DFT results

Within DFT (PBEsol), Mg2HgSeTe2 in P1, #1 (remark: doubtful: it relaxed to a cell whose proportions differ from the given one's by over 8%) is found to have a mean atomic volume of 31.3 Å^3/atom.
K2Na2SeTe in P4mm, #99 was studied in PET-MAD-S 1.6 (machine-learned potential), where its single-crystal elastic constant C44 equals 11.19 GPa, its Poisson's ratio (Hill) equals 0.251, its polycrystalline longitudinal sound velocity equals 3.573 km s⁻¹, its isotropic aggregate VS equals 2.061 km s⁻¹ and its elastic-constant Debye temperature TD equals 215.5 K.
Within PET-OMAD-S (machine-learned potential), SnS2 in Fd-3m, #227 is found to have a polycrystalline longitudinal sound velocity of 4.266 km s⁻¹, an isotropic aggregate VS of 2.577 km s⁻¹ and an elastic-constant Debye temperature TD of 298.6 K.
Within DFT (PBEsol), MoRu3Si2 in P4/mmm is found to have a mean atomic volume of 12.9 Å^3/atom.
Na4HClBr2 in P2/m was studied in SOGGA, where its mean atomic volume equals 22.4 Å^3/atom.
Ta3Nb3CN2 in P3m1, #156 was studied in DFT (PBEsol), where its density of states within about 0.2 eV of the Fermi energy equals 0.399 states/eV per atom, its Hill shear modulus equals 131.9 GPa, its Young's modulus (Voigt–Reuss–Hill average) equals 339.2 GPa, its single-crystal elastic constant C11 equals 457.5 GPa, its single-crystal elastic constant C12 equals 138.4 GPa and its single-crystal elastic constant C13 equals 181.5 GPa.
Within DFT (PBEsol), Ba2ZrTiO6 in Fm-3m, #225 (-0.75% uniaxial strain along [111]) is found to have a strain energy of 0.608 meV atom⁻¹ and a longitudinal stress in uniaxial tension (+) or compression (−) of -1.927 GPa.
V5Mg in Cmmm, #65 (on the lattice of V5Al) was studied in hybrid DFT (HSE06), where its lowest optical phonon frequency at Γ (imaginary shown as negative) equals 147.2 cm^-1.
RbKZn2P2 in P-3m1, #164 was studied in DFT (PBEsol), where its mean atomic volume equals 24.4 Å^3/atom.
RbLi2F3 in Immm, #71 was studied in r2SCAN+SOC, where its formation energy from the elements equals -3.06 eV/atom.
Within DFT (r2SCAN), HfPt in P4/nmm, #129 is found to have a length of lattice vector a of 3.571 Å, a unit-cell parameter c of 5.931 Å, a ρ_calc of 16.41 g/cc, a mean distance to the closest neighbouring atom of 2.720 Å and a Hf–neighbour distance averaged over the 10 closest atoms of 2.987 Å.
Within PET-MAD-S 1.6 (machine-learned potential), Ag3AuSe2 in R32, #155 (+2% uniaxial strain along [11-20], other dimensions held) is found to have a lowest optical phonon frequency at Γ (imaginary shown as negative) of 39.65 cm^-1.
AlB2N3 in P6_3mc, #186 (-1% biaxial strain in the (0001) plane) was studied in MVS, where its computed band gap equals 4.42 eV.
Ca2VAsO7 in Cm, #8 (-0.5% uniaxial strain along [100]) was studied in mBEEF, where its computed Eg^dir equals 4.014 eV.
Sr2Li2CoO2S2 in I4/mmm, #139 was studied in DFT (PBEsol), where its density of states within about 0.2 eV of the Fermi energy equals 0.300 states/eV per atom, its DOS spin polarization near EF equals -70.01 %, its Hill shear modulus equals 45.60 GPa, its Young's modulus (Voigt–Reuss–Hill average) equals 113.6 GPa, its single-crystal elastic constant C11 equals 157.9 GPa and its single-crystal elastic constant C12 equals 56.36 GPa.
Within MACE-MPA-0 (machine-learned potential), GaPbO3 in P-31m, #162 is found to have a lowest optical phonon frequency at Γ (imaginary shown as negative) of -99.03 cm^-1.
LaLuNb2O8 in Cm, #8 was studied in DFT (r2SCAN), where its total (electronic + ionic) dielectric constant equals 52.8.
When ZnGeAs2 (I-42d) is measured, the density is 5.29 g/cm³ (298 K, pycnometry) and a = 5.672, c = 11.153 Å (chalcopyrite, 298 K). chalcopyrite ZnGeAs2 in I-42d, #122 was studied in hybrid DFT (HSE06), where its ρ_calc equals 5.247 g/cc, its mean distance to the closest neighbouring atom equals 2.448 Å, its length of lattice vector a equals 5.700 Å, its unit-cell parameter c equals 11.21 Å and its Zn–neighbour distance averaged over the 4 closest atoms equals 2.468 Å.
In2Ga3AsSb4 in R3m was studied in PET-OMat-S+D3(BJ) (machine-learned potential), where its formation energy from the elements equals -0.08 eV/atom.
C11b Cr2Al (+1% uniaxial strain along [100]) was studied in DFT (PBEsol), where its lowest optical phonon frequency at Γ (imaginary shown as negative) equals 215.8 cm^-1.
Within PET-OMat-S (machine-learned potential), CaAgZn2 in R-3m, #166 is found to have a single-crystal elastic constant C44 of 14.82 GPa, a Poisson's ratio (Hill) of 0.355, a polycrystalline longitudinal sound velocity of 3.199 km s⁻¹, an isotropic aggregate VS of 1.518 km s⁻¹ and an elastic-constant Debye temperature TD of 181.9 K.
Experimentally, unstrained Nb (Im-3m) has a volume of 17.98 Å³/atom (diffraction). omega-Nb in P6/mmm, #191 (+1.5% uniaxial strain along [1-100]) was studied in EAM (force field), where its mean atomic volume equals 18.6 Å^3/atom.
Within hybrid DFT (HSE06), NaAlAsH in P6_3mc, #186 is found to have a computed Eg^dir of 3.395 eV.
Within r2SCAN+D3(BJ), LaFBr2 in P6_3/mmc, #194 (-0.75% uniaxial strain along [11-20]) is found to have a computed Eg^dir of 4.129 eV.